1. trigonal PdNi6Co3Sn2 [P-3m1]: PBEsol electronic DOS in a window of about ±0.4 eV centered on the Fermi energy 1.380 states/eV per atom, spin polarisation near the Fermi level -59.15 %, maximum local spin moment 1.735 μ_B
2. monoclinic NbPt2Se4Te2 [Cm], -1% uniaxial strain along [010]: rev-vdW-DF2 electronic DOS in a window of about ±0.2 eV centered on the Fermi energy 0.471 states/eV per atom, strain-induced change in total energy 0.597 meV per atom, uniaxial tensile stress (negative in compression) -0.862 GPa
3. monoclinic Cs4SnO4 [C2/m]: HSE06 theoretical energy gap 2.74 eV
4. chalcopyrite CuGaTe2, +3% uniaxial strain along [100]: optB88-vdW (remark: doubtful: the gap is so narrow that the bands may be inverted) hole effective mass (harmonic mean over directions) 0.090 m_0 [measured: CuGaTe2 (I-42d): hole mass = 0.65 m_e (powder, doped, 300 K, density-of-states mass from measured Seebeck and Hall data)]
5. TiMoSe2Te2 [P3m1], +0.8% biaxial strain in the (0001) plane: r²SCAN theoretical energy gap 0.00 eV
6. monoclinic Ru3Pt2Ni [C2/m]: MACE-MPA-0 (machine-learned potential) average volume per atom 14.1 Å³/atom
7. CdSnSTe [Pm]: r²SCAN (remark: doubtful: it includes the strain energy of another functional's geometry) relative energy E_rel (reference: P21/m ordering) 4.591 meV per atom
8. Co3BiO8 [R-3m], at 20 GPa: PBEsol+DMFT maximum dynamically screened moment of a d shell in the paramagnetic state 0.614 μ_B, maximum equal-time d-shell moment 1.404 μ_B, quasiparticle mass renormalisation 2.117
9. orthorhombic Fe2Au5Si [Pbam]: LDA (remark: not the ground state; doubtful: it includes the strain energy of another functional's geometry) formation energy from the elements 0.23 eV atom⁻¹
10. monoclinic Cd3Sn2S3Te2 [Cm], on the lattice of Pb3Sn2S3Te2: r²SCAN theoretical min. direct gap 0.486 eV
11. hexagonal Ti4NiGaN2 [P-6m2]: PET-OMat-S (machine-learned potential) compression modulus 161 GPa
12. tetragonal VS [I4_1md], on the lattice of NbS: PBEsol compression modulus 82 GPa
13. tetragonal Ni5FeCo4 [P4/mmm], on the lattice of Mn5FeCo4: WC electronic DOS in a window of about ±0.2 eV centered on the Fermi energy 1.756 states/eV per atom, spin polarisation near the Fermi level -78.11 %, maximum local spin moment 2.781 μ_B
14. tetragonal ordered In0.75Ga0.25P [I-42m], on the lattice of In3GaAs4: PBEsol elastic stiffness c44 41.09 GPa, Hill-averaged Poisson ratio 0.176, polycrystalline longitudinal sound velocity 4.505 km s⁻¹, polycrystalline transverse sound velocity 2.824 km s⁻¹, Debye characteristic temperature from elastic data 309.6 K
15. monoclinic AuZn [P2_1/m]: r²SCAN formation energy from the elements -0.21 eV atom⁻¹ [measured: AuZn (Pm-3m): formation enthalpy = -46.1 kJ/mol (298 K)]
16. cubic WNi4Al [F-43m]: r²SCAN (remark: doubtful) net spin moment 0.21 μB per atom
17. tetragonal LaNiO2 [P4/mmm]: HSE06 average volume per atom 13.2 Å³/atom
18. rhombohedral C3H12InN [R3m]: LDA theoretical energy gap 4.49 eV
19. tetragonal TaMnIr2 [P4/mmm], spins parallel: LDA maximum local spin moment 1.847 μ_B
20. trigonal PtSe2O6F2 [P-3], on the lattice of PtS2O6F2: r2SCAN+rVV10 mean nearest-neighbor separation 1.752 Å, ⟨d⟩ from the Se site to its 4 NNs 1.732 Å
21. monoclinic SrSn2NiF8 [P2/m], on the lattice of SrCo2NiF8: PBEsol hole effective mass (harmonic mean over directions) 1.455 m_0, maximum local spin moment 1.595 μ_B
22. Ta4Al3 [I4/mmm]: PET-OMAD-S (machine-learned potential) lowest zone-centre optic mode frequency (negative when imaginary) 66.18 cm-1
23. orthorhombic Ba2ScBiSn2O9 [Cmmm], on the lattice of Ba2ScBiPb2O9: HSE06 E_onset (α = 10 μm⁻¹) 3.750 eV, reflectance at 589 nm 15.66 %, index of refraction at 589 nm 2.309, 589 nm extinction coefficient 0.000, index of refraction at 193 nm 1.678, 193 nm extinction coefficient 0.852
24. orthorhombic Ti5Pb [Cmmm], +0.5% biaxial strain in the (001) plane: PET-OMat-S (machine-learned potential) average volume per atom 18.4 Å³/atom
25. tetragonal TaCuGa2 [P4/mmm]: HSE06 formation energy from the elements -0.24 eV atom⁻¹
26. tetragonal PtAl4Ga [P4/mmm]: r2SCAN+SOC formation energy from the elements -0.54 eV atom⁻¹
27. Ta5Nb [P-3m1], +0.75% uniaxial strain along [0001]: PBEsol electronic DOS in a window of about ±0.2 eV centered on the Fermi energy 1.282 states/eV per atom, strain-induced change in total energy 0.537 meV per atom, uniaxial tensile stress (negative in compression) 1.408 GPa
28. ZrSeTe [P3m1]: r2SCAN+rVV10 length of lattice vector a 3.879 Å, lattice parameter c 19.55 Å, calculated density 5.822 g/cm³, mean nearest-neighbor separation 2.788 Å, distance from tellurium to the closest atom in its first coordination shell 2.889 Å, d_max from Te to its first coordination shell 2.914 Å
29. rhombohedral LiRuS3 [R-3]: PBEsol average volume per atom 16.5 Å³/atom
30. tetragonal UBi2 [P4/nmm]: rVV10 (remark: not the ground state) net spin moment 0.74 μB per atom
31. orthorhombic ordered W0.6Mo0.4 [Fmmm], +1.5% uniaxial strain along [001]: LDA electronic DOS in a window of about ±0.2 eV centered on the Fermi energy 0.547 states/eV per atom, uniaxial tensile stress (negative in compression) 5.434 GPa
32. tetragonal SrRhHgGa2 [P4/mmm]: HSE06 electronic DOS in a window of about ±0.2 eV centered on the Fermi energy 0.417 states/eV per atom